First-principles data

1. Hf2V in P-3m1, #164: DFT-PBE atomic volume 19.7 Å³ per atom
2. PbTeO3 (lead tellurite) in P2_1/m, #11, [010] axis strained uniaxially by -1%: DFT-PBEsol atomic volume 17.0 Å³ per atom [experimental value: unstrained PbTeO3 (C2/c): volume = 17.46 Å³/atom (295 K, diffraction)]
3. ordered Hg0.5Zn0.5Se in P3m1, #156: SevenNet-0 (machine-learned potential) atomic volume 27.2 Å³ per atom
4. ScLuAl2O6 in R3, #146: DFT-PBE atomic volume 10.7 Å³ per atom
5. LiRhPtBi in F-43m: DFT-PBE atomic volume 17.0 Å³ per atom
6. MnFe3 in Pm-3m, #221: MEAM (force field) atomic volume 11.9 Å³ per atom
7. SrLuAl4Ge4 in P2/m, #10, biaxially strained by +2.4% in the (001) plane: PET-MAD-S 1.6 (machine-learned potential) atomic volume 22.2 Å³ per atom
8. GeSi2O6 in C222, #21, biaxially strained by +1.2% in the (100) plane: DFT-r2SCAN atomic volume 14.7 Å³ per atom
9. MnRuPt4Al2 in R-3m, #166: DFT-PBEsol (remark: doubtful) atomic volume 14.5 Å³ per atom
10. wurtzite beryllium oxide in P6_3mc, #186, biaxially strained by +2.4% in the (10-10) plane: MACE-MPA-0 (machine-learned potential) atomic volume 7.3 Å³ per atom [experimental value: unstrained BeO (P63mc): volume = 6.90 Å³/atom (diffraction)]
11. Cu2ZnSnO4 in P-3m1, #164: DFT (LDA) atomic volume 12.6 Å³ per atom
12. RbBiV2O7 in Pmc21: PBE+U atomic volume 13.9 Å³ per atom
13. HfSnO4 in Cmmm, #65, biaxially strained by +1% in the (001) plane: DFT (LDA) atomic volume 12.2 Å³ per atom
14. LiZr2S4 in C2/m, #12, biaxially strained by -2.4% in the (100) plane: PET-OMat-S (machine-learned potential) atomic volume 19.9 Å³ per atom
15. LaTiO2S in P4/mmm: AM05 atomic volume 14.8 Å³ per atom
16. Pt2Mo-type MoNi2, biaxially strained by -1% in the (001) plane: DFT-PBE atomic volume 12.1 Å³ per atom